- cementite (triiron carbide), (100) slab, film thickness 12.5 Å: PBE work function 4.14 eV
- ordered GeS₀.₅Se₀.₅ (P2₁/m, No. 11), 2D slab, 3-layer slab: r2SCAN (remark: doubtful) directionally averaged hole effective mass (harmonic mean) 0.564 m₀
- bismuth telluride iodide (P3m1, No. 156), 2D slab, 2-layer slab: PBE+D3(BJ) (remark: doubtful) E_vac − E_VBM 5.10 eV
- BaNCSCl (P21/m), (010) surface, 4.6 Å film: PBEsol+D3 (remark: doubtful: it includes the strain energy of another functional's geometry) E_surf 0.29 J m⁻²
- ordered Sn₀.₁₂₅Si₀.₃₇₅Ge₀.₅ (P4̄3m, No. 215): GFN1-xTB (tight binding) shear modulus (VRH average) 32.14 GPa, aggregate Young's modulus Y (VRH) 84.34 GPa, mixing energy relative to SnGe and SiGe in the F4̄3m structure -25.59 meV atom⁻¹
- alpha-tin(II) sulfide, Ga on the Sn site (GaSn), dopant: Ga, 12.5%: rev-vdW-DF2 (remark: doubtful) total spin magnetic moment of the cell 0.334 μB, maximum site-projected spin moment 0.091 μB
- boron monophosphide (P6̄m2, No. 187), neutral interstitial O atom (Oᵢ), supercell of 36 atoms: PBEsol calculated largest gap near E_F 0.473 eV, calculated E_LUMO − E_HOMO 0.473 eV; vs experiment: undoped BP (F-43m): band gap = 2.0 eV (300 K)
- strontium silver silicide (SrAg₂Si₂) (I4/mmm, No. 139), (100) slab, film thickness 8.6 Å: PBEsol (remark: doubtful) electronic density of states near the Fermi level (within about 0.2 eV) 0.389 states/eV per atom
- cobalt nickel germanide (CoNiGe₂) (Pmn2₁, No. 31): r2SCAN cell volume per atom 13.1 Å3/atom
- ordered HfGe₀.₅Si₀.₅O₄ (I4̄m2, No. 119): SevenNet-l3i5 (machine-learned potential) cell volume per atom 11.4 Å3/atom
- α-Ta2C (P-3m1), (11-20) surface, 4.6 Å film: PBEsol mean nearest-neighbor separation 2.099 angstrom, slab thickness between the outermost nuclei 3.006 angstrom, shortest nearest-neighbor distance 2.071 angstrom
- intermetallic InSn (C2/m, No. 12), (010) slab, film thickness 5.1 Å: WC work function 4.01 eV
- GaInBAs₃ (P3m1, No. 156): PBEsol electronic density of states near the Fermi level (within about 0.4 eV) 0.075 states/eV per atom
- ordered InGaSb₀.₅As₀.₅Bi (R3m, No. 160): r2SCAN electronic density of states near the Fermi level (within about 0.4 eV) 0.100 states/eV per atom, mixing energy relative to InGaSbBi and InGaAsBi in the R3m structure 5.828 meV atom⁻¹
- L12 PtFe₃, (111) slab, film thickness 8.5 Å: r2SCAN electronic density of states near the Fermi level (within about 0.2 eV) 1.109 states/eV per atom, spin polarisation in the vicinity of the Fermi level -68.23 %, maximum site-projected spin moment 3.101 μB
- rock-salt scandium mononitride, (001) slab, film thickness 4.5 Å: PW91 E_vac − E_VBM 3.08 eV